Simulation summary

| crystal | symmetry | system | measured | method | remark | result |
|---|---|---|---|---|---|---|
| monoclinic BeP2 | P21/c, No. 14 | at a pressure of 10 GPa | - | HSE06 | - | calculated smallest direct gap 1.685 eV |
| trigonal AsBCdO5 | P3121, No. 152 | with the lattice vectors of CaBAsO5 | - | HSE12s | - | calculated smallest direct gap 3.575 eV |
| hexagonal Ca6Si5SnSr6 | P-6, No. 174 | (0001) biaxial strain, ε = -1.5% | - | PBE0 | - | calculated smallest direct gap 1.075 eV |
| hexagonal O2Sn | P6222, No. 180 | - | O2Sn (P42/mnm): band gap 3.5 eV (approximate) | TASK | - | calculated smallest direct gap 3.847 eV |
| MgLa2SnO6 | R-3 | on the lattice of MgLa2VO6 | - | r2SCAN | - | calculated smallest direct gap 5.360 eV |
| orthorhombic Cd2SSe2Zn | Cmc21, No. 36 | - | - | r2SCAN+rVV10 | - | calculated smallest direct gap 1.426 eV |
| trigonal Hg3S6Se2Zn5 | P3m1, No. 156 | (0001) biaxial strain, ε = +0.8% | - | HSE06 | - | calculated smallest direct gap 0.776 eV |
| Mg2ZnHgSSe3 | Pm | at 4 GPa | - | optB88-vdW | - | calculated smallest direct gap 1.224 eV |
| orthorhombic GeO4Si | Fdd2, No. 43 | - | - | HSE06 | - | calculated smallest direct gap 6.443 eV |
| monoclinic GeSSeSn | P21/m, No. 11 | (001) biaxial strain, ε = +2% | - | B3LYP | - | calculated smallest direct gap 2.272 eV |
| monoclinic C10H6Tl2F4N4 | C2/m, No. 12 | at a pressure of 3 GPa | - | DD-r2SCANH | - | calculated smallest direct gap 3.828 eV |
| hexagonal CO2 | P6222, No. 180 | - | - | evGW0@r2SCAN | - | calculated smallest direct gap 10.23 eV |
| ScZn3AlO6 | R3m | -0.75% biaxial strain in the (11-20) plane | - | AM05 | - | calculated smallest direct gap 2.292 eV |
| rhombohedral S2Sn | R-3m, No. 166 | at a pressure of 1 GPa | S2Sn (CdI2 type, P-3m1) at ambient pressure: smallest direct gap 2.88 eV (single crystal, forbidden direct transitions, optical absorption) | HSE06+D3(BJ) | - | calculated smallest direct gap 2.501 eV |
| orthorhombic H6O2SSi2 | Cmcm, No. 63 | - | - | optB88-vdW | - | calculated smallest direct gap 3.507 eV |
| triclinic C2H6N10S2 | P-1, No. 2 | (001) biaxial strain, ε = -0.5% | - | HSE06+D3 | - | calculated smallest direct gap 3.472 eV; energy relative to the unstrained cell 0.208 meV/atom; mean in-plane stress, positive in tension -0.241 GPa |
| monoclinic PdSe3Si | C2/m, No. 12 | under uniaxial strain of +2% in the [100] direction, other dimensions fixed | - | rev-vdW-DF2 | - | calculated smallest direct gap 1.094 eV |
| monoclinic Cd4SSe3TeZn | C2, No. 5 | under uniaxial strain of +2.4% in the [010] direction, other dimensions fixed | - | M11 | - | calculated smallest direct gap 6.448 eV |
| monoclinic AlLa2LuO6 | Pm, No. 6 | uniaxial strain ε = +1% along [001] | - | r2SCAN | - | calculated smallest direct gap 3.969 eV |
| trigonal BaIrO6Rh | P312, No. 149 | at a pressure of 2 GPa | - | HSE06 | doubtful | calculated smallest direct gap 0.584 eV |
| hexagonal O2Ti | P63/mmc, No. 194 | - | O2Ti (anatase, I41/amd): smallest direct gap 3.98 eV (experiment quoted from earlier work) | HSE06 | - | calculated smallest direct gap 4.998 eV |
| orthorhombic Pb3Se4Sn | Cmmm, No. 65 | - | - | HSE06 | - | calculated smallest direct gap 0.377 eV |
| X2-Y2SiO5 | C2/c | -2% biaxial strain in the (001) plane | unstrained Y2SiO5 (C2/c): optical gap 6.69 eV (8 K) | r2SCANh | - | calculated smallest direct gap 6.402 eV |
| orthorhombic CdMg2O4Pb | Pmm2, No. 25 | - | - | HSE06 | - | calculated smallest direct gap 2.852 eV |
| monoclinic F3Ga2 | C2/m, No. 12 | at a pressure of 16 GPa | - | LDA | - | calculated smallest direct gap 2.710 eV |
| Sr3SiO | Imma | +1% biaxial strain in the (100) plane | Sr3SiO (Pnma): optical gap 0.84 eV (from a Tauc plot for a direct gap, at room temperature, by diffuse reflectance, on a pressed powder) | AK13 | - | calculated smallest direct gap 1.000 eV |
| tetragonal Li2MgS4Si | I-4, No. 82 | - | - | HSE12s | - | calculated smallest direct gap 4.728 eV |
| monoclinic GaInN4Sc2 | P2/m, No. 10 | - | - | B3LYP | - | calculated smallest direct gap 3.504 eV |
| rhombohedral Ag3F7Ge | R3m, No. 160 | uniaxial strain ε = +3% along [11-20] | - | evGW@r2SCAN | - | calculated smallest direct gap 4.301 eV |
| triclinic C4H8N2O2Te | P-1, No. 2 | - | - | evGW@r2SCAN | - | calculated smallest direct gap 5.500 eV |
| trigonal PtS8SnTi2 | P3m1, No. 156 | - | - | HSE06 | - | calculated smallest direct gap 1.176 eV; hole mass (harmonic mean over directions) 1.374 m_e |
| tetragonal Bi2Li2O2SSe | P4mm, No. 99 | - | - | evGW0@r2SCAN | - | calculated smallest direct gap 2.675 eV |